Computed values

[DFT (PBEsol)] Ba2GeTe5 (space group Cm): lattice constant a = 8.763 Å, lattice constant b = 11.21 Å, lattice constant c = 7.284 Å, density = 5.717 g/cm³, mean distance to the nearest neighbour = 2.901 Å, β of the conventional cell = 126.9 ° [measured: Ba2GeTe5 (orthorhombic): density = 5.863 g/cm³ (single crystal, X-ray density)]
[mBEEF] BeCdO2 (space group I-42d): volume = 10.6 Å³ per atom
[DFT (PBEsol)] TaWN2 (space group #36): elastic Debye temperature = 561.0 K
[mTASK] Sr2Ca4TeSe5 (space group #5): calculated band gap = 3.74 eV
[MACE-MPA-0 (machine-learned potential)] Ti2Pb (space group Cmcm): lowest optical phonon at the zone centre (negative if imaginary) = 55.97 cm⁻¹
[DFT (PBEsol)] Fe3Zn (space group #65) (remark: doubtful): density of states within about 0.4 eV of the Fermi level = 1.021 states/eV per atom, spin polarisation near the Fermi level = -2.99 %, largest spin moment on one atom = 1.798 μB
[SevenNet-0 (machine-learned potential)] V2CGe (space group #166) (remark: without LO-TO splitting): highest zone-center phonon frequency = 499 cm⁻¹
[DFT (r2SCAN)] La2Rh3Au (space group #166): resistivity from phonons at 300 K (in the basal plane) = 49.38 μΩ cm, resistivity from phonons at 300 K (along c) = 47.81 μΩ cm, electron-phonon coupling constant λ = 0.563, electrons' mean free path at 300 K = 3.169 nm
[DFT (r2SCAN)] BaCu4As2 (space group Cmmm), at 5 GPa: volume = 17.3 Å³ per atom [measured: BaCu4As2 (R-3m) at ambient pressure: volume = 18.09 Å³/atom (diffraction)]
[DFT (r2SCAN)] SrMg2H6 (space group P4/mmm), at 12 GPa: lowest optical phonon at the zone centre (negative if imaginary) = -206.0 cm⁻¹, mean electronic relative permittivity = 3.538, long-wavelength refractive index (mean over directions) = 1.881, birefringence (extraordinary less ordinary index) = -0.106
[HSEsol] Ba4PBiO (space group #107), +2.25% shear, axes [100] and [001]: lowest optical phonon at the zone centre (negative if imaginary) = 32.84 cm⁻¹
[hybrid DFT (HSE06)] ZnIn2Se4 (space group #111), +2% equibiaxial strain in (001), other strain components zero: mean distance to the nearest neighbour = 2.541 Å, shortest distance from In to its first shell of neighbours = 2.624 Å, longest distance from In to its first shell of neighbours = 2.624 Å
[DFT (PBEsol)] KCaAt3 (space group #194): hole mass (harmonic mean over directions) = 0.767 m_e
[hybrid DFT (HSE06)] Ba3GaO (space group Pm-3m): volume = 32.1 Å³ per atom
[optB88-vdW] LiAg2In3O6 (space group #12): calculated band gap = 0.89 eV
[hybrid DFT (HSE06)] Lu2AsBi (space group #166), +1.2% (0001) biaxial strain: density of states within about 0.2 eV of the Fermi level = 0.108 states/eV per atom, energy relative to the unstrained cell = 2.913 meV/atom, mean in-plane stress, positive in tension = 1.424 GPa
[hybrid DFT (HSE06)] W3V (space group #123): mean Fermi velocity = 8.357 10⁵ m/s
[DFT (PBEsol)] NbRuZn2 (space group #123): resistivity times mean free path, ρλ (along c) = 12.03 10⁻¹⁶ Ω m²
[DFT (PBEsol)] CdZn4Te4S (space group I-4): mean electron effective mass = 0.09 electron masses
[PBEsol+SOC] WNi4 (space group #139): density of states within about 0.2 eV of the Fermi level = 1.569 states/eV per atom, largest spin moment on one atom = 0.437 μB, largest orbital moment on one atom, in size = 0.044 μB
[EAM (force field)] TiCo2Pt (space group #123) (remark: doubtful: it relaxed to a cell whose proportions differ from the given one's by over 8%): volume = 13.4 Å³ per atom
[hybrid DFT (HSE06)] ordered Sn0.2Ge0.8 (space group #160), external pressure of 3 GPa: density of states within about 0.2 eV of the Fermi level = 0.019 states/eV per atom
[DFT (PBEsol)] half-Heusler TiPtGe, +1.5% strain applied along the [110] axis: volume = 17.4 Å³ per atom
[DFT (PBEsol)] Ni3In2Sn (space group #191): density of states within about 0.2 eV of the Fermi level = 0.538 states/eV per atom, shear modulus (Hill average) = 52.29 GPa, Young's modulus (Hill average) = 137.6 GPa, elastic constant C11 = 204.6 GPa, elastic constant C12 = 116.0 GPa, elastic constant C13 = 65.98 GPa
[hybrid DFT (HSE06)] Ca2ScIO6 (space group #146): lowest optical phonon at the zone centre (negative if imaginary) = 117.4 cm⁻¹
[DFT (PBEsol)] In3Ga2As4Sb (space group #160), +1% (0001) biaxial strain: energy relative to the unstrained cell = 1.895 meV/atom, mean in-plane stress, positive in tension = 1.097 GPa
[Stillinger-Weber (force field)] Cd2HgZnSe4 (space group #8): volume = 26.5 Å³ per atom
[DFT (r2SCAN)] Al2Se3 (space group I41md): highest zone-centre vibration of the computed cell = 460.9 cm⁻¹
[GW (G₀W₀@HSE06)] Al2SnSe (space group #122), +1% (110) biaxial strain: calculated smallest direct gap = 1.831 eV
[hybrid DFT (HSE06)] In6WO12 (space group #148): formation energy = -1.72 eV per atom
[DFT (LDA)] ordered InSe0.25S0.75 (space group #8), +1% (100) biaxial strain: energy relative to the unstrained cell = 1.457 meV/atom, mean in-plane stress, positive in tension = 0.882 GPa
[PBEsol+D4] CsBrCl2 (space group #194): mean electronic relative permittivity = 2.475, long-wavelength refractive index (mean over directions) = 1.573, birefringence (extraordinary less ordinary index) = 0.432